## ZrSSe (P3m1), lattice parameters set to SnSSe values
GW (G0W0 from PBE) results
computed lowest direct bandgap: 2.005 eV

## defect chalcopyrite cadmium gallium telluride, -2% biaxial strain parallel to (100)
PET-OMAD-S+D3(BJ) (machine-learned potential) results
average volume per atom: 29.0 Å3/atom
lab value: unstrained CdGa2Te4 (I-4): volume 31.32 Å³/atom (diffraction)